DFT results

At the QSGW with the vertex level, changchengite (IrBiS) shows a vertex-corrected QSGW band gap of 1.20 eV and a lowest direct QP bandgap (QSGW incl. vertex correction) of 1.59 eV.
According to QSGW with the vertex, PbGeS2 (Pmc21) has a vertex-corrected QSGW band gap of 1.87 eV and a lowest direct QP bandgap (QSGW incl. vertex correction) of 2.03 eV.
According to QSGW with the vertex, lead pyroantimonate (Pb2Sb2O7) (Ima2) has a vertex-corrected QSGW band gap of 4.22 eV and a lowest direct QP bandgap (QSGW incl. vertex correction) of 4.55 eV.
According to QSGW with the vertex, Sr4Se3S (R-3m) has a vertex-corrected QSGW band gap of 4.42 eV and a lowest direct QP bandgap (QSGW incl. vertex correction) of 5.01 eV.
According to QSGW with the vertex, SnHgAg2SeS3 (Cm) has a vertex-corrected QSGW band gap of 1.05 eV and a lowest direct QP bandgap (QSGW incl. vertex correction) of 1.05 eV.
According to QSGW with the vertex, 3R-gallium monoselenide has a vertex-corrected QSGW band gap of 2.21 eV and a lowest direct QP bandgap (QSGW incl. vertex correction) of 2.27 eV. As measured, GaSe (R3m) has a band gap of 2.1 eV (Photoluminescence) and a band gap of 2.0 eV.
At the QSGW with the vertex level, In4As3P (Pmm2) shows a vertex-corrected QSGW band gap of 0.71 eV and a lowest direct QP bandgap (QSGW incl. vertex correction) of 0.71 eV.
At the QSGW with the vertex level, AlGaAg2S4 (I-4) shows a vertex-corrected QSGW band gap of 3.20 eV and a lowest direct QP bandgap (QSGW incl. vertex correction) of 3.20 eV.
At the QSGW with the vertex level, Ga2Li2TeS3 (C2) shows a vertex-corrected QSGW band gap of 4.23 eV and a lowest direct QP bandgap (QSGW incl. vertex correction) of 4.23 eV.
According to QSGW with the vertex, Au3K2CsSb2 (R-3m) has a vertex-corrected QSGW band gap of 1.80 eV and a lowest direct QP bandgap (QSGW incl. vertex correction) of 1.94 eV.
According to QSGW with the vertex, CdTlLiSe3 (Cm) has a vertex-corrected QSGW band gap of 1.87 eV and a lowest direct QP bandgap (QSGW incl. vertex correction) of 1.87 eV.
According to QSGW with the vertex, CaRbSb (P4/nmm) has a vertex-corrected QSGW band gap of 2.83 eV and a lowest direct QP bandgap (QSGW incl. vertex correction) of 2.96 eV.
At the QSGW with the vertex level, Ga2Ag2Te3Se (C2) shows a vertex-corrected QSGW band gap of 1.53 eV and a lowest direct QP bandgap (QSGW incl. vertex correction) of 1.53 eV.
At the QSGW with the vertex level, TaLiO2 (P63/mmc) shows a vertex-corrected QSGW band gap of 2.95 eV and a lowest direct QP bandgap (QSGW incl. vertex correction) of 2.95 eV.
According to QSGW with the vertex, GaInMgTe4 (I-4) has a vertex-corrected QSGW band gap of 2.53 eV and a lowest direct QP bandgap (QSGW incl. vertex correction) of 2.53 eV.
At the QSGW with the vertex level, CuAu-ordered Ga2AsP shows a vertex-corrected QSGW band gap of 2.11 eV and a lowest direct QP bandgap (QSGW incl. vertex correction) of 2.11 eV. Measurements on Ga2AsP (alloy, F-43m) find a band gap of 2.0 eV (300 K). Measurements on GaP0.5As0.5 (alloy, F-43m) find a smallest direct gap of 2.04 eV (polycrystal, 1e+17 carriers per cm³, 300 K, electroreflectance).